1. rhombohedral ordered AlAs0.5Sb0.5 (R3m, No. 160): PBEsol bulk modulus 61 GPa
2. monoclinic Hg2Ge2P3Sb (C2, No. 5): PET-MAD-S 1.6 (machine-learned potential) bulk modulus 63 GPa
3. monoclinic VMn2O4 (C2/m, No. 12): MACE-MPA-0 (machine-learned potential) (remark: not the ground state) bulk modulus 148 GPa
4. monoclinic AuLaO3 (P21/m, No. 11): PBEsol bulk modulus 106 GPa
5. rhombohedral Sn2AgSb (R3m, No. 160): PET-OMAD-S (machine-learned potential) bulk modulus 58 GPa
6. YCuSnSe2S (Cc): r²SCAN bulk modulus 38 GPa
7. Sr3In4O9 (R32): PBEsol bulk modulus 123 GPa
8. RuB (P-6m2): r²SCAN bulk modulus 325 GPa [experimental value: bulk modulus 261 GPa (powder)]
9. rhombohedral NiCdC2O6 (R-3, No. 148): PBEsol bulk modulus 122 GPa
10. hexagonal CdSrSi (P63/mmc, No. 194): PET-MAD-S 1.6 (machine-learned potential) bulk modulus 49 GPa
11. CuSnTe2 (R-3m): PBEsol bulk modulus 66 GPa
12. tetragonal ZnHg2MgS4 (I-42m, No. 121): PET-OMAD-S (machine-learned potential) bulk modulus 62 GPa